crystal & space group & system & experiment & theory & remark & result \\
\hline
ordered Mg₀.₅Zn₀.₅O & C222, no. 21 & on the lattice of CdZnO2 & - & HSE06+BSE & - & refractive index at 589 nm with excitons 2.116 \\
B₂PN & Amm2, no. 38 & - & - & rVV10 & - & highest zone-centre vibration of the computed cell 1218 cm⁻¹ \\
Ca2NH & P-3m1 & - & Ca2NH (Fd-3m): volume = 16.28 Å³/atom (293 K, diffraction) & DFT (LDA) & - & volume 15.2 Å³/atom \\
NiSnF6 & R-3 & at 5 GPa & NiSnF6 (R-3) at ambient pressure: volume = 13.18 Å³/atom (diffraction) & PBEsol+U & - & volume 11.5 Å³/atom \\
BaSrLa₄Zn₂O₁₀ & I422, no. 97 & - & - & WC & - & theoretical band gap 3.15 eV \\
Ba₃P₂O₈ & R-3m, no. 166 & +2.25% shear strain between [1-100] and [11-20] & - & DFT-r2SCAN & - & mean distance to the nearest neighbour 1.807 Å; shortest distance from P to its first shell of neighbours 1.537 Å; longest distance from P to its first shell of neighbours 1.553 Å \\
Ag2In2SeS3 & C2 & +0.5% biaxial strain in the (001) plane & - & DFT-HSE06 & without LO-TO splitting & top optical phonon 321 cm-1 \\
Cs₂SiCl₅I & I4mm, no. 107 & - & - & DFT-r2SCAN & without LO-TO splitting & top optical phonon 400 cm-1 \\
intermetallic Pd₆Au₂CdAg₃ & I4mm, no. 107 & - & - & AM05 & - & density of states within about 0.4 eV of the Fermi level 0.587 states/eV per atom \\
manganese mercury selenide (MnHg₃Se₄) & P-42m, no. 111 & - & - & HISS & - & mean electron mass 0.09 m_e \\
B8 AlAs & - & - & - & DFT (LDA) & - & density of states within about 0.2 eV of the Fermi level 0.209 states/eV per atom; mean Fermi velocity 6.649 10⁵ m/s \\
intermetallic Ag₄NiZn₃ & P4/mmm, no. 123 & - & - & DFT-HSE06 & - & density of states within about 0.2 eV of the Fermi level 0.291 states/eV per atom \\
strontium cobalt copper oxide (SrCo₂CuO₄) & P4/mmm, no. 123 & - & - & PBEsol+SOC & - & density of states within about 0.4 eV of the Fermi level 0.809 states/eV per atom; largest spin moment on one atom 1.769 μB; largest orbital moment on one atom, in size 0.095 μB \\
LaSbO₄ & C2/c, no. 15 & - & - & MACE-MPA-0+D3(BJ) (machine-learned potential) & - & energy of formation -2.61 eV/atom \\
magnesium yttrium scandium carbide (MgY₂ScC) & P4/mmm, no. 123 & - & - & r2SCAN+SOC & - & density of states within about 0.2 eV of the Fermi level 0.971 states/eV per atom \\
Ga₂AlB₂As₅ & R3m, no. 160 & - & - & DFT (LDA) & doubtful: the gap is so narrow that the bands may be inverted & hole mass (harmonic mean over directions) 0.162 m_e \\
radium gold indium oxide (Ra₂AuInO₄) & P4/mmm, no. 123 & +0.75% biaxial strain in the (110) plane & - & DFT-HSE06 & - & volume 19.2 Å³/atom \\
Ba₂HFI₂ & P-4m2, no. 115 & +0.8% uniaxial strain along [110] & - & DFT-HSE06 & - & theoretical smallest direct gap 4.473 eV \\
barium strontium calcium oxide (BaSr₂CaO₄) & Cmmm, no. 65 & -1.6% biaxial strain in the (001) plane & - & MS2 & - & theoretical smallest direct gap 3.052 eV \\
KAlSeTe & I2₁2₁2₁, no. 24 & +2.4% uniaxial strain along [010] & - & DFT-PBEsol & without LO-TO splitting & top optical phonon 373 cm-1 \\
lithium yttrium telluride (LiYTe₂) & P4/mmm, no. 123 & - & - & vdW-DF3-opt1 & - & density of states within about 0.2 eV of the Fermi level 0.222 states/eV per atom; mean Fermi velocity 2.913 10⁵ m/s \\
intermetallic Pt₂IrZn & Cmmm, no. 65 & - & - & HSE12s & - & lowest optical phonon at the zone centre (negative if imaginary) 66.75 cm⁻¹ \\
Zr6AlO & R-3 & - & - & MACE-MPA-0 (machine-learned potential) & - & lowest optical phonon at the zone centre (negative if imaginary) 61.57 cm⁻¹ \\
Rh2PdZn3 & P4/mmm & - & - & DFT-PBEsol & - & lowest optical phonon at the zone centre (negative if imaginary) 107.7 cm⁻¹; resistivity from phonons at 300 K (in the basal plane) 4.847 μΩ cm; resistivity from phonons at 300 K (along c) 6.356 μΩ cm; electron-phonon coupling constant λ 0.135; electrons' mean free path at 300 K 23.10 nm \\
intermetallic MgAl₅ & P-62m, no. 189 & on the lattice of MgGa5 & - & DFT-PBEsol & - & Drude plasma energy (along c) 10.52 eV; resistivity times mean free path, ρλ (mean over directions) 6.273 10⁻¹⁶ Ω m²; resistivity times mean free path, ρλ (in the basal plane) 6.422 10⁻¹⁶ Ω m²; resistivity times mean free path, ρλ (along c) 5.994 10⁻¹⁶ Ω m² \\
ordered Hf₀.₅Ti₁.₅Pd & P4mm, no. 99 & - & - & DFT-HSE06 & doubtful: it includes the strain energy of another functional's geometry & energy of formation -0.51 eV/atom \\
chalcopyrite CuBS₂ & - & +2.25% biaxial strain in the (100) plane & CuBS2 (I-42d): optical gap = 3.61 eV (at an unstated temperature, by diffuse reflectance, on a powder) & DFT-HSE06 & - & theoretical band gap 2.96 eV \\
zirconium niobium carbide (ZrNb₃C₃) & R3m, no. 160 & - & - & PET-OMat-S (machine-learned potential) & doubtful: the cell is unstable against strain in DFT & bulk modulus 209 GPa \\
calcium tin arsenide (Ca₄Sn₃As₅) & Cm, no. 8 & - & - & DFT-HSE06 & - & theoretical band gap 0.00 eV \\
Zr₂CAs & R3m, no. 160 & on the lattice of Ti2CAs & - & DFT-PBEsol & - & phonon-limited resistivity at 300 K 19.0 μΩ cm \\
MgPt2In & P4/mmm & - & - & DFT-PBEsol & without LO-TO splitting & top optical phonon 321 cm-1 \\
cesium actinium lanthanum sulfide (Cs₂AcLaS₄) & P2/m, no. 10 & - & - & DFT-r2SCAN & doubtful & mean electron mass 0.57 m_e \\